1. Hf2TiZr6Ag3 (space group Cmmm): DFT-HSE06 volume 21.1 Å³ per atom
2. BaPtSi₃ (space group I4mm, no. 107): DFT (LDA) volume 19.0 Å³ per atom
3. Au4SnSiBi4 (space group Pm): DFT-PBEsol volume 25.1 Å³ per atom
4. Ir₂C (space group Pnnm, no. 58): r²SCAN+rVV10 volume 12.0 Å³ per atom
5. Zn3Sn (space group R-3m): GAM (remark: doubtful: it relaxed to a cell whose proportions differ from the given one's by over 8%) volume 19.3 Å³ per atom
6. ordered WSi₀.₇₅Ge₁.₂₅ (space group Imm2, no. 44): r²SCAN+SOC volume 14.4 Å³ per atom
7. In₃N₂ (space group R-3m, no. 166): rVV10 volume 16.3 Å³ per atom
8. RbCO3 (space group R-3c), -3.6% biaxial strain in the (11-20) plane: DFT-r2SCAN volume 19.4 Å³ per atom [observed: unstrained RbCO3 (P21/c): volume = 15.37 Å³/atom (diffraction)]
9. VTe₂ (vanadium ditelluride) (space group P-3m1, no. 164): rVV10 volume 26.6 Å³ per atom [observed: VTe2 (C2/m): volume = 24.47 Å³/atom (diffraction)]
10. LaTiBiO6 (space group P312): SevenNet-l3i5 (machine-learned potential) volume 14.7 Å³ per atom
11. Sr₂IrH₅ (space group I4mm, no. 107), [001] axis strained uniaxially by +2.4%: PET-OMAD-S (machine-learned potential) volume 13.6 Å³ per atom
12. kesterite-type CZTSe: PET-OMat-S (machine-learned potential) volume 23.9 Å³ per atom [observed: Cu2ZnSnSe4 (I-42m): volume = 22.93 Å³/atom (diffraction)]
13. ZnO (zinc oxide) (space group R3m, no. 160), [0001] axis strained uniaxially by +3%: PBEsol+D3(BJ) volume 11.8 Å³ per atom [observed: unstrained ZnO (P63mc): volume = 11.90 Å³/atom (293 K, diffraction)]
14. Au₂HgSiS₃Te (space group Cm, no. 8), ε_biax = +0.75% in the (001) plane: B3PW91 volume 27.3 Å³ per atom
15. YZrGe (space group P4/nmm, no. 129): HISS+SOC volume 23.2 Å³ per atom
16. HfTaW (space group Imma, no. 74): PET-MAD-S 1.6 (machine-learned potential) volume 19.1 Å³ per atom
17. Ca₃La₃As₂PS₃ (space group Cm, no. 8): HISS volume 26.5 Å³ per atom
18. Sc₂ZrN₂ (space group Immm, no. 71): DFT-PBEsol volume 13.8 Å³ per atom
19. BaTiV2O8 (space group P-3m1): DFT-r2SCAN volume 15.6 Å³ per atom
20. PtAlO₄ (space group Cmmm, no. 65): rSCAN volume 9.9 Å³ per atom
21. Cd3HgTl4Cl4 (space group I-42m), +2.4% biaxial strain in the (001) plane: DFT-PBEsol volume 28.5 Å³ per atom
22. LiO (lithium peroxide) (space group P-62m, no. 189), under 6 GPa pressure: DFT-r2SCAN volume 7.5 Å³ per atom [observed: LiO (P63/mmc) at ambient pressure: volume = 8.47 Å³/atom (diffraction)]
23. Sc₂HfAu₂ (space group P-3m1, no. 164): TM volume 21.5 Å³ per atom
24. LaAg₂Ga₂ (space group I4/mmm, no. 139): revTPSS volume 20.5 Å³ per atom